Simulation summary

When Zr2CuSb3 (P-4m2) is measured, the volume is 22.51 Å³/atom (diffraction). At the RPBE level, Zr2CuSb3 (space group P-4m2) (compare: mixture) shows a volume V from the Hammer–Hansen–Nørskov functional (RPBE) of 22.84 Å^3/atom and a ΔE_f (RPBE) of -0.448 eV per atom. Experiment gives AuCs (Pm-3m) a volume of 38.60 Å³/atom (293 K, diffraction). According to RPBE, CsCl-type AuCs (space group Pm-3m, no. 221) (compare: structure) has a volume V from the Hammer–Hansen–Nørskov functional (RPBE) of 49.19 Å^3/atom and a ΔE_f (RPBE) of -0.406 eV per atom. Experiment gives MnB2 (P6/mmm) a volume of 7.92 Å³/atom (diffraction) and a formation enthalpy of -63.4 kJ/mol (at 298 K, by high-temperature solution calorimetry). According to RPBE, AlB2-type MnB2 (space group P6/mmm) (compare: mixture) has a volume V from the Hammer–Hansen–Nørskov functional (RPBE) of 7.86 Å^3/atom, a ΔE_f (RPBE) of -0.310 eV per atom and a largest magnetic moment on any atom in GGA-RPBE of 2.37 Bohr magnetons. According to RPBE, filled Re3B-type V3PN (compare: mixture) has a volume V from the Hammer–Hansen–Nørskov functional (RPBE) of 11.36 Å^3/atom and a ΔE_f (RPBE) of -0.861 eV per atom. According to RPBE, 211 MAX phase AlZr2C (compare: mixture) has a volume V from the Hammer–Hansen–Nørskov functional (RPBE) of 17.72 Å^3/atom and a ΔE_f (RPBE) of -0.659 eV per atom. At the RPBE level, Ca3YZn4 (space group P4/mmm) (compare: mixture) shows a volume V from the Hammer–Hansen–Nørskov functional (RPBE) of 25.59 Å^3/atom and a ΔE_f (RPBE) of -0.268 eV per atom. In the lab, Co3O5B (Pbam) shows a volume of 9.17 Å³/atom (diffraction). According to RPBE, Co3O5B (space group Pbam, no. 55) (compare: mixture) has a volume V from the Hammer–Hansen–Nørskov functional (RPBE) of 9.56 Å^3/atom, a ΔE_f (RPBE) of -1.100 eV per atom and a largest magnetic moment on any atom in GGA-RPBE of 2.39 Bohr magnetons. According to RPBE, LaBaO (space group P4/nmm, no. 129) (compare: mixture) has a volume V from the Hammer–Hansen–Nørskov functional (RPBE) of 40.43 Å^3/atom, a ΔE_f (RPBE) of -1.769 eV per atom and a largest magnetic moment on any atom in GGA-RPBE of 0.18 Bohr magnetons.